First-principles data

hcp Cd (P63/mmc) by DFT-r2SCAN => density of states within about 0.2 eV of the Fermi level 0.202 states/eV per atom, mean Fermi velocity 15.04 10⁵ m/s, Drude plasma energy (mean over directions) 7.974 eV, Drude plasma energy (in the basal plane) 7.880 eV, Drude plasma energy (along c) 8.159 eV, resistivity times mean free path, ρλ (mean over directions) 12.43 10⁻¹⁶ Ω m²
Ni₅Mn (Cmmm) by r2SCAN+rVV10 => net moment 1.16 μB/atom
NbTaHfC₃ (P3m1) by DFT-r2SCAN => resistivity times mean free path, ρλ (along c) 14.09 10⁻¹⁶ Ω m²
Zn₂NiSc₃ (P4/mmm) by DFT-PBEsol => resistivity times mean free path, ρλ (in the basal plane) 9.990 10⁻¹⁶ Ω m², resistivity times mean free path, ρλ (along c) 12.08 10⁻¹⁶ Ω m², Poisson's ratio (Hill average) 0.300, longitudinal speed of sound in a polycrystal 5.349 km/s, transverse speed of sound in a polycrystal 2.858 km/s, elastic Debye temperature 369.6 K
Ge₂N₂O (Cmc2₁) by DFT-PBEsol => energy of formation -0.62 eV/atom
AlN (Fm-3m), under biaxial strain of -2% in the (110) plane by DFT-r2SCAN => theoretical band gap 5.16 eV; vs lab value: unstrained AlN (phase not stated): band gap 6.2 eV (298 K, second group's measurement, ±0.1 eV, optical absorption)
SnSiC (Cm) by DFT-HSE06 (remark: without LO-TO splitting) => top optical phonon 1015 cm-1
IrTi₄ (I4/m) by AM05 => density of states within about 0.2 eV of the Fermi level 1.350 states/eV per atom
Y₃AsTe₂ (P-3m1), under biaxial strain of +1.5% in the (0001) plane by DFT-HSE06 (remark: without LO-TO splitting) => top optical phonon 205 cm-1
InGaS2Se (Cmc21), -2.25% uniaxial strain along [010], other dimensions held by evGW@r2SCAN => theoretical smallest direct gap 2.854 eV
Zn₄SiGeO₈ (F-43m) by DFT-PBEsol => lowest optical phonon at the zone centre (negative if imaginary) 96.39 cm⁻¹, mean lattice thermal conductivity at 300 K 8.249 W/(m K), mean lattice thermal conductivity at 300 K with a single isotope of each element 8.399 W/(m K)
HgCdMg₂Te₄ (P3m1), under biaxial strain of +2% in the (0001) plane by WC => theoretical smallest direct gap 0.565 eV
ordered CdS₀.₅Se₀.₅ (I4₁/amd), P = 2 GPa by N12-SX => theoretical band gap 0.49 eV
beta-MoGe₂ (I4/mmm), uniaxially strained by -0.8% along [001] by DFT-HSE06 (remark: without LO-TO splitting) => top optical phonon 285 cm-1
ScGa₂AsS₃ (Cm) by DFT-PBEsol (remark: doubtful) => static permittivity 11.2
ordered Cd₀.₆Zn₀.₄Te (R3m), uniaxially strained by +1.5% along [11-20] by DFT-HSE06 => theoretical smallest direct gap 1.538 eV, energy relative to the unstrained cell 1.065 meV/atom, uniaxial stress, positive in tension 0.692 GPa; vs lab value: Cd0.6Zn0.4Te (alloy, F-43m): band gap 1.84 eV (film, 4.5 K, exciton photoluminescence plus binding energy)
YGeTe (P4/nmm) by DFT-PBEsol => volume 24.2 Å³/atom
MgCu2SnSe4 (I-4), +4.5% shear strain between [110] and [001] by DFT-HSE06 => theoretical band gap 0.89 eV
Cu₂CaP₂ (P-3m1) by DFT-r2SCAN => density of states within about 0.2 eV of the Fermi level 0.660 states/eV per atom, Drude plasma energy (mean over directions) 4.511 eV, Drude plasma energy (in the basal plane) 5.079 eV, Drude plasma energy (along c) 3.073 eV, resistivity times mean free path, ρλ (mean over directions) 11.66 10⁻¹⁶ Ω m², resistivity times mean free path, ρλ (in the basal plane) 9.256 10⁻¹⁶ Ω m²
Sr4SeTe2S (Cmmm) by PET-OMat-S (machine-learned potential) => bulk modulus 36 GPa
Al₃Cu₃Pt₂ (P-62m) by DFT-PBEsol => density of states within about 0.2 eV of the Fermi level 0.274 states/eV per atom, shear modulus (Hill average) 61.43 GPa, Young's modulus (Hill average) 163.7 GPa, elastic constant C11 240.5 GPa, elastic constant C12 136.5 GPa, elastic constant C13 113.9 GPa
Co4Al3Ge (Pmmm) by DFT (LDA) => density of states within about 0.4 eV of the Fermi level 0.682 states/eV per atom, largest spin moment on one atom 0.000 μB
θ-TaN (P-6m2), +1.5% biaxial strain in the (10-10) plane by DFT-r2SCAN (remark: without LO-TO splitting) => top optical phonon 520 cm-1
Cs₈AsPI₂ (C2/m) by DFT-PBEsol (remark: doubtful: it relaxed to a cell whose proportions differ from the given one's by over 8%) => transverse speed of sound in a polycrystal 0.979 km/s, elastic Debye temperature 85.91 K
Fe2NiTe3 (R-3c) by DFT-HSE06 => energy of formation 0.24 eV/atom
VB₃ (R-3m) by RPA@r2SCAN => energy of formation -0.35 eV/atom
VLiS₃ (Cm) by r2SCAN+D3(BJ)-ATM => static permittivity 8.8
ZnTi₂Zr₃ (P4/mmm) by BEEF-vdW => theoretical band gap 0.00 eV
Hf₂MgC (R3m) by MACE-MPA-0 (machine-learned potential) (remark: without LO-TO splitting) => top optical phonon 419 cm-1
NiAs-type ScTe, under biaxial strain of -2% in the (11-20) plane by DFT-r2SCAN => volume 25.2 Å³/atom
InGa3Al2Sb6 (P3m1) by DFT-HSE06 => theoretical band gap 0.54 eV
InSb₂O₄Br (P4/mmm) by DFT-HSE06 => volume 15.7 Å³/atom